Calculated properties

orthorhombic Mg$_2$CdS$_2$Te (space group No. 36) ((001) in-plane biaxial strain of +4.5%) was studied in LDA, where its calculated VBM–CBM gap equals 1.63 eV.

Within vdW-DF2, monoclinic Sn$_3$VN (space group No. 12) is found to have a calculated VBM–CBM gap of 0.00 eV.

Within HSE06, InAlO3 (space group R3c) (-1% biaxial strain in the (0001) plane) is found to have a calculated VBM–CBM gap of 4.24 eV.

tetragonal Ta$_2$NbMo$_3$ (space group No. 139) was studied in PBEsol, where its average volume per atom equals 16.3 Å3/atom.

Within TASK, tetragonal LuInH$_4$F$_2$ (space group No. 139) is found to have a calculated minimum vertical band gap of 4.890 eV.

Within EAM (force field), rhombohedral TiMo$_3$ (space group No. 166) ((11-20)-plane biaxial strain: +3%, cell clamped out of plane) is found to have a strain energy per atom of 40.21 meV per atom and an average in-plane stress (tensile positive) of 12.37 GPa.

Within WC, hexagonal calcium difluoride (space group No. 194) (under 12 GPa) is found to have a calculated minimum vertical band gap of 6.412 eV. Experimentally, CaF2 (Fm-3m) at ambient pressure has a smallest direct gap of 12.1 eV (far-UV reflectance).

monoclinic NbW$_2$S$_5$Te (space group No. 8) ((010)-plane biaxial strain: -1.5%, cell clamped out of plane) was studied in rev-vdW-DF2, where its density of states within about 0.2 eV of the Fermi energy equals 0.404 states/eV per atom, its strain energy per atom equals 4.203 meV per atom and its average in-plane stress (tensile positive) equals -2.150 GPa.

W5Rh (space group P4/mmm) (on the lattice of Cr5Rh) was studied in PBEsol+DMFT, where its largest long-lived d-shell local moment in the paramagnetic state equals 0.111 Bohr magnetons, its maximum equal-time d-shell moment equals 1.249 Bohr magnetons and its quasiparticle mass enhancement equals 1.037.

Within PBEsol+SOC, tetragonal Pt$_3$PdCo$_4$ (space group No. 99) (ferromagnetic) is found to have a net magnetic moment μ of 1.05 Bohr magnetons per atom.

Sr2Au2Bi (space group Cmmm) was studied in vdW-DF2, where its density of states within about 0.2 eV of the Fermi energy equals 0.283 states/eV per atom.

Within MACE-MPA-0 (machine-learned potential), trigonal PbSn$_2$S$_3$ (space group No. 164) (-1.5% [1-100] uniaxial strain) is found to have an average volume per atom of 25.7 Å3/atom.

Within HSE06+D3(BJ), monoclinic Se$_3$Te$_2$ (space group No. 9) ((001) in-plane biaxial strain of +3.6%) is found to have a calculated minimum vertical band gap of 1.799 eV. As measured, Te0.4Se0.6 (alloy, P3121) has a band gap of 1.25 eV (film, transmittance and reflectance).

Within PBEsol, orthorhombic Cr$_4$Cu$_2$CN (space group No. 25) (+0.75% [001] uniaxial strain) (remark: doubtful) is found to have a net magnetic moment μ of 0.01 Bohr magnetons per atom.

Within PET-MAD-S 1.6+D3(BJ) (machine-learned potential), C4H6O2S2 (space group P-1) (at 3 GPa) is found to have an average volume per atom of 9.1 Å3/atom. As measured, C4H6O2S2 (P-1) at ambient pressure has a volume of 10.92 Å³/atom (153 K, diffraction).

WV3O8 (space group P2/m) was studied in PBEsol, where its density of states within about 0.4 eV of the Fermi energy equals 0.481 states/eV per atom, its spin polarisation in the vicinity of the Fermi level equals 62.75 % and its maximum local spin moment equals 1.337 Bohr magnetons.

Within MS2, tetragonal LuCo$_2$Ga$_2$ (space group No. 139) is found to have a density of states within about 0.2 eV of the Fermi energy of 0.504 states/eV per atom.

trigonal Sn$_3$Ge$_2$Si$_7$ (space group No. 156) ((11-20)-plane biaxial strain: +2%, cell clamped out of plane) was studied in r²SCAN+SOC, where its strain energy per atom equals 10.57 meV per atom and its average in-plane stress (tensile positive) equals 3.382 GPa.

Y3PdNiCuSi3 (space group P-6) (+2.4% biaxial strain in the (0001) plane) was studied in r2SCAN, where its a-axis lattice constant equals 7.103 angstrom, its lattice constant c equals 3.735 angstrom, its D$_{calc}$ equals 5.897 g/cm³, its mean nearest-neighbour (NN) spacing equals 2.672 angstrom, its shortest bond length from Pd to its first coordination sphere equals 2.827 angstrom and its longest Pd bond length in the first coordination shell equals 2.867 angstrom.

Within HSE06, monoclinic K$_4$HClBr$_2$ (space group No. 10) is found to have a calculated minimum vertical band gap of 5.151 eV.

hexagonal SrHOF (space group No. 186) was studied in MVS, where its m$_e$* equals 0.52 m₀.

cubic cesium cadmium trichloride (space group No. 221) was studied in PBEsol, where its isotropic Poisson ratio (VRH) equals 0.303, its longitudinal acoustic velocity (polycrystalline average) equals 3.745 km s⁻¹, its polycrystalline transverse sound velocity equals 1.992 km s⁻¹ and its θ$_D$ from elastic constants equals 218.1 K.

monoclinic RePd$_6$Au$_2$ (space group No. 12) was studied in PBEsol, where its D$_{calc}$ equals 15.05 g/cm³, its mean nearest-neighbour (NN) spacing equals 2.709 angstrom, its a-axis lattice constant equals 8.755 angstrom, its b-axis lattice constant equals 3.920 angstrom, its lattice constant c equals 8.274 angstrom and its conventional unit cell angle β equals 108.7 deg.

MnFe5CoGe (space group Cm) was studied in PBEsol, where its net magnetic moment μ equals 1.73 Bohr magnetons per atom.